First-principles data

1. BaSc2HfO6 [Pmc21]: HSEsol calculated bandgap energy 5.13 eV
2. PbCaZrTiO6 [I-4]: DFT-PBE E_f -2.76 eV/atom
3. N8Si3Zr3 [R-3m, rhombohedral]: rSCAN (remark: doubtful: it includes the strain energy of another functional's geometry) E_f -1.14 eV/atom
4. ZnSe, (10-10) film, about 14 Å thick, with Te for the outermost Se: DFT-PBE ionization energy 4.72 eV
5. CrFe2, (10-10) slab, about 10 Å thick ({211} on the underlying cubic axes), with Ni for the outermost Fe: DFT-PBEsol net magnetic moment μ 0.81 μ_B/atom
6. In4GaP2As3 [Imm2], (100) surface, 8.5 Å film: DFT (r2SCAN) (remark: doubtful: it includes the strain energy of another functional's geometry) surface formation energy 0.63 J/m^2
7. BiSbSe2Te, 2D form: PW91 (remark: doubtful) E_vac − E_CBM 4.77 eV
8. C5Ge3Si8 [P-4, tetragonal], As on the Ge site (site 1 of 2), 1 in 6: DFT (LDA) (remark: doubtful: it includes the strain energy of another functional's geometry) substitution energy -0.16 eV
9. OsSb2 (osmium diantimonide), (100) slab, about 9 Å thick, with P for the outermost Sb: DFT-PBEsol calculated bandgap energy 0.00 eV
10. MoS4V [P-6m2, hexagonal], neutral vanadium vacancy, 24-atom cell, from the pure elements: MACE-MPA-0 (machine-learned potential) (remark: doubtful: it includes the strain energy of another functional's geometry) defect formation enthalpy ΔHf 4.76 eV
11. CdS3Zn2 [I-4m2, tetragonal], neutral O in an interstitial position, 30-atom cell, from the pure elements: DFT-PBEsol defect formation enthalpy ΔHf 0.03 eV
12. GaInO3 [R3c, rhombohedral], Mo on the In site, 12.5% Mo: DFT-PBEsol a 5.257 Å, c-axis length 13.79 Å, average distance from the dopant site to its 6 nearest neighbors 2.098 Å, atomic volume change ΔΩ/Ω0 0.024 %
13. InAs, (110) film, about 9 Å thick, with P for the outermost As: HSE06@PBE ionization energy 5.47 eV
14. FeSe [P4/nmm], sheet, 1 layer: DFT (LDA) (remark: doubtful: it includes the strain energy of another functional's geometry) E_f -0.13 eV/atom
15. wurtzite indium phosphide (10-10) [P6_3mc, hexagonal], 3.6 Å film: DFT (LDA) E_vac − E_CBM 3.75 eV; vs expt.: InP (zincblende, F-43m): electron affinity = 4.38 eV
16. Al3GaP4 [P1, triclinic], neutral Ga antisite on the P site (site 2 of 4), 32-atom cell, from the pure elements: DFT (LDA) (remark: doubtful: it includes the strain energy of another functional's geometry) defect formation enthalpy ΔHf 3.50 eV
17. rock-salt SrO [Fm-3m], (001) surface, 7.8 Å film: DFT-PBEsol E_vac − E_CBM 1.22 eV; vs expt.: SrO (Fm-3m): electron affinity = 1 eV
18. Ga3As2Sb [P3m1], Si substituting for As (site 1 of 2), 1 in 8: DFT (LDA) calculated HOMO-LUMO energy gap ΔEHL 0.000 eV
19. IrPtSi2 (100) [Pmn2_1, orthorhombic], 5.3 Å film: DFT-PBEsol D(E) averaged from about 0.4 eV below to about 0.4 eV above EF 0.430 states/eV per atom
20. LiNaNb2O6 [R3, rhombohedral]: SevenNet-0 (machine-learned potential) ΔH_mix relative to LiNbO3 (R3c) and NaNbO3 (R3c) 12.68 meV atom⁻¹
21. Ge3Si [P3m1], neutral Si-on-Ge antisite (site 6 of 6), 32-atom cell, Si-rich: RPBE (remark: doubtful: it includes the strain energy of another functional's geometry) defect formation enthalpy ΔHf 0.03 eV
22. AlAsGaIn2P3 [Cm, monoclinic]: GFN1-xTB (tight binding) shear modulus (VRH average) 25.98 GPa, VRH Young's modulus 69.29 GPa, ΔH_mix relative to In2Ga2P3As (Cmm2) and In2Al2P3As (Cmm2) -18.28 meV atom⁻¹, polycrystalline Poisson's ratio ν (Hill average) 0.334, Vickers hardness HV from an empirical formula 3.922 GPa, polycrystalline longitudinal sound velocity 4.925 km s⁻¹
23. MnNiTe2 (10-10) [P-3m1, trigonal], 7.0 Å film: DFT-PBE D(E) averaged from about 0.2 eV below to about 0.2 eV above EF 0.637 states/eV per atom, spin polarization near the Fermi level 19.03 %, maximum local spin moment 3.698 μB
24. Ba3CdTa2O9 (barium cadmium tantalate) [P-3m1, trigonal], Hf on the Ta site, 1 in 4: DFT-PBE a 5.968 Å, c-axis length 7.388 Å, average distance from the dopant site to its 6 nearest neighbors 2.088 Å, atomic volume change ΔΩ/Ω0 0.986 %
25. NbS6SnV [Cm, monoclinic], 2D form, 1 layer: PBE+D3(BJ) work function 5.84 eV
26. AgAsO2 (001) [C2, monoclinic], 18.9 Å film: DFT-PBEsol E_vac − E_CBM 2.94 eV
27. Hg3SeTe4Zn2 (11-20) [R3m, rhombohedral], 4.4 Å film: DFT-PBEsol ionization energy 5.24 eV
28. LaYO3 (lanthanum yttrium oxide) [C2/m, monoclinic], neutral Y antisite on the La site, 30-atom cell, from the pure elements: MACE-MPA-0 (machine-learned potential) defect formation enthalpy ΔHf -0.28 eV
29. LiPd2Sn [Fm-3m], (110) surface, 4.5 Å film: DFT-PBE surface formation energy 0.83 J/m^2
30. AlGaN2Sc3Ta3 [Amm2, orthorhombic]: PET-OMAD-S (machine-learned potential) shear modulus (VRH average) 72.21 GPa, VRH Young's modulus 184.7 GPa, maximum phonon frequency at Γ (simulation cell) 559.7 cm-1, ΔH_mix relative to Sc3Ta3Al2N2 (Amm2) and Sc3Ta3Ga2N2 (Amm2) 15.51 meV atom⁻¹, polycrystalline Poisson's ratio ν (Hill average) 0.279, polycrystalline longitudinal sound velocity 5.190 km s⁻¹
31. H2Mg4O5 [P-3m1, trigonal], 2D form, 1 layer: DFT (LDA) (remark: doubtful: it includes the strain energy of another functional's geometry) E_f -2.55 eV/atom
32. BrCu2Se (11-20) [R3m, rhombohedral], 3.9 Å film: PBE+D3 surface formation energy 0.47 J/m^2